Simulation summary

As measured, SiC (3-layer polytype, F-43m) has a highest zone-centre phonon of 795 cm⁻¹ (Raman). Calculations on 4H-SiC with Tersoff (force field) (remark: without LO-TO splitting) yield an ω_max(Γ) of 974 cm⁻¹.
In the lab, Sn (β-Sn, I41/amd) shows a highest zone-centre phonon of 132.5 cm⁻¹ (Γ5 mode, neutron scattering). Calculations on Sn (P6₃/mmc) with GFN1-xTB (tight binding) (remark: without LO-TO splitting) yield an ω_max(Γ) of 221 cm⁻¹.
Calculations on MoRu₂Al (Fm3̄m) with MACE-MPA-0 (machine-learned potential) (remark: without LO-TO splitting) yield an ω_max(Γ) of 295 cm⁻¹.
Calculations on Bi₂InGaO₆ (P6̄m2) with DFT (PBEsol) (remark: without LO-TO splitting) yield an ω_max(Γ) of 664 cm⁻¹.
In experiments on InN (F-43m), the highest zone-centre phonon is 457 cm⁻¹ (film, Raman scattering). Calculations on rock-salt InN (Fm-3m) (on the lattice of HfN) with DFT (PBE) (remark: without LO-TO splitting) yield an ω_max(Γ) of 363 cm⁻¹.
Measurements on Si0.5Ge0.5 (diamond-type random alloy, Fd-3m) find a highest zone-centre phonon of 490 cm⁻¹ (film, 300 K, Raman scattering). Calculations on zinc-blende SiGe (+0.75% biaxial strain in the (001) plane) with DFT (PBEsol) (remark: without LO-TO splitting) yield an ω_max(Γ) of 402 cm⁻¹.
Calculations on half-Heusler HfNiSi (+0.75% uniaxial strain along [001]) with PET-OMat-S (machine-learned potential) (remark: without LO-TO splitting) yield an ω_max(Γ) of 307 cm⁻¹.
Calculations on orthorhombic ZnSiN₂ (Pna2₁) (-1% biaxial strain in the (010) plane) with DFT (PBE) (remark: without LO-TO splitting) yield an ω_max(Γ) of 924 cm⁻¹.
Calculations on RbMgBi (P4/nmm) with PET-OMAD-S (machine-learned potential) (remark: without LO-TO splitting) yield an ω_max(Γ) of 233 cm⁻¹.
With PET-MAD-S 1.6 (machine-learned potential), we obtain for Li₂Ca₂PAs (Pmm2) (remark: without LO-TO splitting) an ω_max(Γ) of 457 cm⁻¹.
With PET-OMat-S (machine-learned potential), we obtain for SnGeSe2 (R-3m) (+3.6% uniaxial strain along [11-20], other dimensions held) (remark: without LO-TO splitting) an ω_max(Γ) of 146 cm⁻¹.
In experiments on NaCl (Fm-3m), the highest zone-centre phonon is 164 cm⁻¹ (film, far-infrared transmission). Calculations on NaCl with DFT (PBEsol) (remark: without LO-TO splitting) yield an ω_max(Γ) of 167 cm⁻¹.